First-principles data

| Crystal | Symmetry | System | Functional | Remark | Result | experiment |
|---|---|---|---|---|---|---|
| Pb5SSe3Te | Cm | (010) surface, 8.7 Å film | PET-OMAD-S (machine-learned potential) | - | surface energy 0.33 J m⁻² | - |
| Na3AlAs2 | Ibam | Se dopant on an As site, 1 in 16 | DD-r²SCANH | doubtful | total spin moment ms of the cell 1 μB | - |
| AgS2 | Cc | neutral Ag vacancy defect (site 2 of 2), 36-atom cell, S-rich | DFT-PBEsol | - | energy of formation 0.91 eV | - |
| La2Y2O | P4/mmm | neutral Y-on-La antisite defect, 30-atom cell, from the pure elements | MACE-MPA-0 (machine-learned potential) | - | energy of formation 0.24 eV | - |
| K3ZnF6 | I4/m | Ba dopant on a K site (8-fold site), 1 in 9 | PET-MAD-S 1.6 (machine-learned potential) | - | ΔE_sub -5.83 eV | - |
| Y2ScN3(11-20) slab | P-3m1 | 5.0 Å film | DFT (LDA) | doubtful: it includes the strain energy of another functional's geometry | surface energy 2.91 J m⁻² | - |
| ordered Ga0.75Al0.25As | P21 | Cd dopant on a Ga site (site 3 of 3), 1 in 12 | SCAN+rVV10 | doubtful: it includes the strain energy of another functional's geometry | ΔE_sub 0.73 eV | - |
| MoWCoNi4Cu | I4mm | - | DFT-PBEsol | - | formation energy from the elements 0.17 eV/atom | - |
| ordered Cd0.25Zn0.75Se | P-4m2 | Sb dopant on a Zn site (site 1 of 2), 4.17% Sb | r²SCANh | doubtful | calculated largest gap near EF 1.552 eV; total spin moment ms of the cell 1 μB | Cd0.25Zn0.75Se (alloy, F-43m): band gap = 2.46 eV (film, 15 K, photoluminescence) |
| paraelectric BaAl2O4 | - | As dopant on an O site (5-fold site), 1 in 24 | hybrid DFT (HSE06) | doubtful: it includes the strain energy of another functional's geometry | ΔE_sub 6.94 eV | - |
| LaZr2Ga2 | I4/mmm | neutral La interstitial, 25-atom cell, from the pure elements | hybrid DFT (HSE06) | doubtful: it includes the strain energy of another functional's geometry | energy of formation 3.07 eV | - |
| CaV3Sb4 | Fmmm | - | optPBE-vdW | - | electronic DOS in a window of about ±0.4 eV centered on the Fermi energy 0.817 states/eV per atom | - |
| VMo4Ir5 | P4/mmm | - | PET-OMAD-S (machine-learned potential) | - | formation energy from the elements -0.33 eV/atom | - |
| Tl2Pb2Se3 | C2/m | - | hybrid DFT (HSE06) | - | calculated band gap 0.83 eV | - |
| Ni2In3Sb | Fmm2 | - | DFT (r2SCAN) | - | lattice parameter along the a axis 5.465 Å; cell parameter along the b axis 8.841 Å; lattice constant c 9.206 Å; density 8.715 g/cm^3; average nearest-neighbor distance 2.723 Å; mean separation ⟨d⟩ between antimony and its 15 closest neighbors 3.168 Å | - |
| TaNb2W3(110) slab | P4/mmm | 6.8 Å film | r²SCAN+SOC | - | work function Φ 4.76 eV | - |